Calculated properties

Formula & Symmetry & System & measured & Functional & Remark & Result \\
\hline
CdAu2GeS4 & Pna2_1 & (011) surface plane & - & DFT-r2SCAN & - & surface energy σ 0.3 J/m^2 \\
Ge4Se9 & Pca21 & - & - & r2SCAN+D4 & - & bulk modulus K 13 GPa \\
Hg5TeS4 & P3m1 & (11-22) surface plane & - & r2SCAN+rVV10 & - & surface energy σ 0.3 J/m^2 \\
KBa4O5 & Immm & - & - & r2SCAN+rVV10 & - & enthalpy of formation -2.5 eV per atom \\
Cs2SiS3 & C2/m & (11-2) surface & - & r2SCAN+rVV10 & perhaps lowered by a distortion & surface energy σ 0.3 J/m^2 \\
CoPt3O6 & Cmmm & - & - & DFT-HSE06 & - & frequency of the highest optical mode at Γ calculated with the HSE06 hybrid functional, neglecting LO–TO splitting 775 cm⁻¹; integrated molar absorption coefficient of the strongest IR line at the HSE06 level 1582 km/mol per formula unit; volume-normalised total infrared band strength at the HSE06 level 38.48 km/mol per Å³; HSE06 intensity of the strongest IR band as a share of the total IR intensity 37 %; frequency ω of the mode with the highest IR intensity at the HSE06 level 654 cm⁻¹ \\
Ag2InBSe4 & I-4 & - & - & DFT-r2SCAN & - & crystallographic density Dx 5.81 g/cm^3; energy relative to the most stable decomposition products 32 meV/atom; cohesive energy of the solid 3.38 eV per atom \\
Cu2GaAlSe4 & I-4 & - & - & DFT-r2SCAN & - & theoretical minimum direct energy gap 0.97 eV \\
NbCoSn & F-43m & temperature: 300 & thermal conductivity 10.8 W/(m K) (polycrystal, 95% dense, 295 K, less the electrons' part, laser flash) & DFT-HSE06 & - & κL along the highest-κL direction (BTE, HSE06, 300 K) 23.90 W m⁻¹ K⁻¹; isotopically pure mean κL at room temperature (HSE06, BTE) 24.59 W m⁻¹ K⁻¹; fractional four-phonon scattering rate Γ4/Γ_tot of heat-carrying phonons at room temperature from the HSE06 Boltzmann transport equation (BTE) 3.2 %; phonon MFP at 50% of cumulative κL at room temperature from the HSE06 Boltzmann transport equation 56.6 nm; 300 K lattice thermal conductivity (LTC) along a from the Peierls–Boltzmann equation using HSE06 23.90 W m⁻¹ K⁻¹; HSE06 phonon thermal conductivity in the b direction at room temperature from Boltzmann transport theory 23.90 W m⁻¹ K⁻¹ \\
Mg3HgO4 & Pmn2_1 & - & - & DFT-r2SCAN & - & max. principal κL (300 K, BTE, r2SCAN) 13.10 W m⁻¹ K⁻¹ \\
W5Ge3 & I4/mcm & (110) surface & - & DFT-r2SCAN & - & surface energy σ 1.5 J/m^2 \\
L21 Co2NbGa & - & - & - & r2SCAN, with independent particles & - & Im(ñ) of the film at 365 nm 3.66; index of refraction of the film at 365 nm 3.01 \\